Simulation summary

When GeSiCSn (space group P3m1, trigonal) is calculated with DFT (PBE), the cell parameter a is 3.750 Å, the lattice parameter c is 6.243 Å, the ρ is 5.054 g/cm^3 and the mean NN distance is 2.120 Å. We ran PET-OMAD-S (machine-learned potential) on LiCuB₂C₂ (space group Imm2, orthorhombic) (-0.8% uniaxial strain along [001]) and found that its energy relative to the unstrained structure is 0.711 meV per atom and its σ_uniaxial (tensile > 0) is -3.391 GPa. When Al₃BP₃Sb (space group P3m1, trigonal) is calculated with PET-OMat-S (machine-learned potential), the shear modulus (VRH average) is 34.85 GPa, the VRH-averaged elastic modulus E is 90.63 GPa, the C11 is 109.3 GPa, the C12 is 48.13 GPa, the C13 is 49.74 GPa and the C33 is 185.9 GPa. We ran HSE06@PBE on HfSiO4 (space group Cmmm) and found that its calculated smallest valence-to-conduction band gap at the same k-point is 3.707 eV. Experimentally, unstrained NbRu (P4/mmm) has a volume of 15.21 Å³/atom (diffraction). When NbRu (space group P4/mmm) (-1% uniaxial strain along [110]) is calculated with DFT (PBE), the atomic volume is 16.1 Å³ per atom. When unstrained SnO2 (rutile, P42/mnm) is measured, the band gap is 3.7 eV (0 K). We ran DFT (PBE) on tin(IV) oxide (SnO₂) (space group P4₂/nmc, tetragonal) (on the lattice of ZrO2) and found that its calculated band gap is 1.03 eV. We ran PET-OMAD-S (machine-learned potential) on SnGe₂N₄ (space group R3m, rhombohedral) (remark: without LO-TO splitting) and found that its highest phonon wavenumber at q = 0 (without LO–TO splitting) is 840 cm^-1. When TiNbMoSi6 (space group P2) is calculated with DFT (PBEsol), the atomic volume is 13.8 Å³ per atom. When Cu2O (cuprite, Pn-3m) at ambient pressure is measured, the band gap is 2.15 eV (time-resolved two-photon photoemission). When red copper oxide (Cu₂O) (space group Pn3̄m, cubic) (at 9 GPa) is calculated with GW (G0W0 from PBEsol), the calculated band gap is 1.03 eV. When Hf3AlC2 MAX phase (space group P63/mmc) is calculated with DFT (PBEsol) (remark: without LO-TO splitting), the highest phonon wavenumber at q = 0 (without LO–TO splitting) is 626 cm^-1. Experimentally, HgS (β, F-43m) has an electron mass of 0.028 m_e. We ran DFT (PBE) on HgS (space group P3221) and found that its CBM effective mass is 0.73 m0. We ran PET-OMat-S (machine-learned potential) on HfWCrC3 (space group P3m1) and found that its bulk modulus K is 263 GPa.